Computed values

With PBE+D3(BJ), we obtain for In4Te2SeS (P3m1) (-1.5% biaxial strain parallel to (0001)) a lattice constant a of 4.070 Å, a lattice constant c of 17.01 Å, a density of 5.617 g/cm³, a mean distance to the nearest neighbour of 2.706 Å, a shortest distance from Se to its first shell of neighbours of 2.663 Å and a longest distance from Se to its first shell of neighbours of 2.663 Å.
Calculations on TiMoSe4 (P-6m2) with PBE+D3(BJ) yield a lattice constant a of 3.355 Å, a lattice constant c of 12.50 Å, a density of 6.263 g/cm³, a mean distance to the nearest neighbour of 2.539 Å, a shortest distance from Mo to its first shell of neighbours of 2.541 Å and a longest distance from Mo to its first shell of neighbours of 2.541 Å.
With DFT (PBE), we obtain for In2Al (I4/mmm) a lattice constant a of 3.256 Å, a lattice constant c of 13.60 Å, a density of 5.911 g/cm³ and a mean distance to the nearest neighbour of 3.117 Å.
Calculations on SnSiO4 (C2) (+2.4% biaxial strain parallel to (010)) with DFT (PBE) yield a lattice constant a of 9.362 Å, a lattice constant b of 5.208 Å, a lattice constant c of 9.395 Å, a density of 3.057 g/cm³, a mean distance to the nearest neighbour of 1.772 Å and a shortest distance from Si to its first shell of neighbours of 1.635 Å.
When unstrained Mg3Al2N4 (hexagonal) is measured, the density is 3.05 g/cm³. With r2SCAN meta-GGA, we obtain for Mg3Al2N4 (C2/c) (-1.2% uniaxial deformation along [100]) a lattice constant a of 9.746 Å, a lattice constant b of 7.272 Å, a lattice constant c of 5.441 Å, a density of 3.150 g/cm³, a mean distance to the nearest neighbour of 1.973 Å and a shortest distance from Mg to its first shell of neighbours of 2.153 Å.
With PBE+U, we obtain for Na3Li2CoO4 (Pmn21) a lattice constant a of 7.591 Å, a lattice constant b of 5.449 Å and a lattice constant c of 5.781 Å.
With PBE+D3(BJ), we obtain for PbSiN2 (R3m) a lattice constant a of 3.125 Å, a lattice constant c of 21.33 Å, a density of 7.271 g/cm³ and a mean distance to the nearest neighbour of 1.885 Å.
With DFT (PBEsol), we obtain for Pb2ZrTiO6 (P4/mmm) a lattice constant a of 4.055 Å, a lattice constant c of 8.024 Å, a density of 8.176 g/cm³, a mean distance to the nearest neighbour of 2.140 Å, a shortest distance from O to its first shell of neighbours of 1.905 Å and a longest distance from O to its first shell of neighbours of 2.107 Å.
Measurements on In2O3 (Pbcn) find a = 7.929, b = 5.482, c = 5.59 Å (powder, on the paper's own axes). Measurements on In2O3 (bcc, Ia-3) find a density of 7.18 g/cm³. Calculations on Rh2O3(II)-type In2O3 with DFT (PBEsol) yield a lattice constant a of 7.977 Å, a lattice constant b of 5.528 Å, a lattice constant c of 5.615 Å, a density of 7.448 g/cm³, a mean distance to the nearest neighbour of 2.146 Å and a shortest distance from In to its first shell of neighbours of 2.140 Å.
Calculations on Si2GeC (Cm) with DFT (PBEsol) yield a lattice constant a of 12.60 Å, a lattice constant b of 3.450 Å, a lattice constant c of 6.121 Å, a density of 3.885 g/cm³, a mean distance to the nearest neighbour of 2.039 Å and a β of the conventional cell of 115.2 °.
With DFT (PBE), we obtain for NbGe3 (Pm-3n) a lattice constant a of 5.177 Å, a density of 7.437 g/cm³ and a mean distance to the nearest neighbour of 2.665 Å.
With r2SCAN meta-GGA, we obtain for Sr2ScNbO6 (P4/mmm) a lattice constant a of 4.045 Å, a lattice constant c of 8.135 Å, a density of 5.104 g/cm³ and a mean distance to the nearest neighbour of 2.133 Å.
With DFT (PBE), we obtain for Sn3SiO8 (Cmmm) (pressure: 5 GPa) a lattice constant a of 6.531 Å, a lattice constant b of 6.546 Å, a lattice constant c of 6.186 Å, a density of 6.432 g/cm³, a mean distance to the nearest neighbour of 1.913 Å and a shortest distance from Sn to its first shell of neighbours of 2.011 Å.
Calculations on Y5Co4Si6 (Immm) with DFT (PBE) yield a lattice constant a of 4.066 Å, a lattice constant b of 9.387 Å and a lattice constant c of 13.84 Å.
Calculations on Sc3Ti2N3O4 (I-4m2) (pressure: 8 GPa) with DFT (PBEsol) yield a lattice constant a of 3.710 Å, a lattice constant c of 18.73 Å, a density of 4.337 g/cm³, a mean distance to the nearest neighbour of 1.950 Å and a mean distance from the Sc site to its first shell of neighbours of 2.555 Å.
Calculations on GaBNP (P3m1) (pressure: 15 GPa) with DFT (PBE) yield a lattice constant a of 3.118 Å, a lattice constant c of 5.265 Å, a density of 4.702 g/cm³, a mean distance to the nearest neighbour of 1.746 Å, a shortest distance from B to its first shell of neighbours of 1.558 Å and a longest distance from B to its first shell of neighbours of 1.558 Å.
With DFT (PBEsol), we obtain for Cu8O3S (P-42m) (+1% uniaxial deformation along [110]) a lattice constant a of 4.331 Å, a lattice constant c of 8.965 Å, a density of 5.811 g/cm³, a mean distance to the nearest neighbour of 1.856 Å, a shortest distance from Cu to its first shell of neighbours of 1.828 Å and a longest distance from Cu to its first shell of neighbours of 1.843 Å.
With r2SCAN meta-GGA, we obtain for LiAuSb (P4/nmm) a lattice constant a of 4.668 Å, a lattice constant c of 6.162 Å, a density of 8.054 g/cm³, a mean distance to the nearest neighbour of 2.789 Å, a shortest distance from Li to its first shell of neighbours of 2.821 Å and a longest distance from Li to its first shell of neighbours of 3.301 Å.
With DFT (PBE), we obtain for IrCu2 (P-3m1) (-1.5% biaxial strain parallel to (0001)) a lattice constant a of 2.623 Å, a lattice constant c of 6.455 Å, a density of 13.78 g/cm³, a mean distance to the nearest neighbour of 2.573 Å, a shortest distance from Cu to its first shell of neighbours of 2.548 Å and a longest distance from Cu to its first shell of neighbours of 2.674 Å.
With DFT (PBEsol), we obtain for Nb4CN3 (P-3m1) (+1% uniaxial deformation along [0001]) a lattice constant a of 3.051 Å, a lattice constant c of 10.75 Å, a density of 8.161 g/cm³, a mean distance to the nearest neighbour of 2.184 Å, a shortest distance from N to its first shell of neighbours of 2.190 Å and a longest distance from N to its first shell of neighbours of 2.296 Å.
In experiments on PbNb0.5Fe0.5O3 (alloy, rhombohedral perovskite, R3m), the density is 8.47 g/cm³ (ceramic, 298 K, X-ray density, X-ray diffraction). Calculations on Pb2FeNbO6 (P4/mmm) with r2SCAN meta-GGA yield a lattice constant a of 3.987 Å, a lattice constant c of 8.081 Å, a density of 8.523 g/cm³, a mean distance to the nearest neighbour of 2.121 Å, a shortest distance from Fe to its first shell of neighbours of 1.993 Å and a longest distance from Fe to its first shell of neighbours of 2.067 Å.
Calculations on SrCuOS (Pm) (-2% uniaxial deformation along [100]) with DFT-LDA yield a lattice constant a of 6.248 Å, a lattice constant b of 3.384 Å, a lattice constant c of 6.473 Å, a density of 4.976 g/cm³, a mean distance to the nearest neighbour of 2.104 Å and a shortest distance from S to its first shell of neighbours of 2.139 Å.
With DFT (PBE), we obtain for Lu3Cr2Si3 (Cmcm) a lattice constant a of 4.101 Å, a lattice constant b of 10.70 Å and a lattice constant c of 13.47 Å.
With DFT (PBE), we obtain for a two-dimensional structure of Hf3S4Se2 (uniaxially strained in-plane by +1%, normal to a shortest lattice vector) a lattice constant a of 3.680 Å, a lattice constant b of 19.31 Å, a mean distance to the nearest neighbour of 2.577 Å, a height between the outermost atoms of 3.280 Å, a shortest distance from Hf to its first shell of neighbours of 2.537 Å and a longest distance from Hf to its first shell of neighbours of 2.694 Å.
With DFT (PBEsol), we obtain for Ti2NbTa2C5 (R3m) (-2% uniaxial deformation along [1-100]) a lattice constant a of 3.064 Å, a lattice constant c of 38.17 Å, a density of 9.686 g/cm³, a mean distance to the nearest neighbour of 2.169 Å, a shortest distance from C to its first shell of neighbours of 2.142 Å and a longest distance from C to its first shell of neighbours of 2.217 Å.
Measurements on MgS (Fm-3m) at ambient pressure find a density of 2.66 g/cm³ (calculated from X-ray cell). Calculations on MgS (P63mc) (pressure: 1.5 GPa) with DFT (PBEsol) yield a lattice constant a of 3.969 Å, a lattice constant c of 25.79 Å, a density of 2.128 g/cm³, a mean distance to the nearest neighbour of 2.425 Å, a shortest distance from Mg to its first shell of neighbours of 2.422 Å and a longest distance from Mg to its first shell of neighbours of 2.430 Å.
With DFT (PBE), we obtain for HfNb3Si4 (Pm) (+2.4% uniaxial deformation along [100]) a lattice constant a of 5.222 Å, a lattice constant b of 3.737 Å, a lattice constant c of 6.599 Å, a density of 7.345 g/cm³, a mean distance to the nearest neighbour of 2.538 Å and a shortest distance from Hf to its first shell of neighbours of 2.672 Å.
Calculations on Cs2CuInI6 (Fm-3m) with DFT (PBE) yield a lattice constant a of 11.78 Å, a density of 4.894 g/cm³, a mean distance to the nearest neighbour of 3.137 Å, a shortest distance from Cu to its first shell of neighbours of 2.857 Å and a longest distance from Cu to its first shell of neighbours of 2.857 Å.
With DFT (PBE), we obtain for LuNiFeO4 (R3m) (+1.2% biaxial strain in the (0001) plane) a lattice constant a of 3.460 Å, a lattice constant c of 24.19 Å, a density of 7.022 g/cm³, a mean distance to the nearest neighbour of 1.966 Å, a shortest distance from Ni to its first shell of neighbours of 1.967 Å and a longest distance from Ni to its first shell of neighbours of 2.166 Å.
Calculations on InGa2Al3N6 (P3m1) (-2% uniaxial deformation along [0001]) with DFT (PBEsol) yield a lattice constant a of 3.214 Å, a lattice constant c of 15.33 Å, a density of 5.076 g/cm³, a mean distance to the nearest neighbour of 1.913 Å, a shortest distance from Al to its first shell of neighbours of 1.876 Å and a longest distance from Al to its first shell of neighbours of 1.932 Å.
With DFT-LDA, we obtain for cubic CsTlCl3 (Fm-3m) a lattice constant a of 10.81 Å, a density of 4.663 g/cm³ and a mean distance to the nearest neighbour of 2.852 Å.
With DFT (PBEsol), we obtain for PtNiAl2 (P21) (-0.8% biaxial strain parallel to (010)) a lattice constant a of 4.689 Å, a lattice constant b of 4.793 Å, a lattice constant c of 4.693 Å, a density of 9.691 g/cm³, a mean distance to the nearest neighbour of 2.448 Å and a shortest distance from Pt to its first shell of neighbours of 2.475 Å.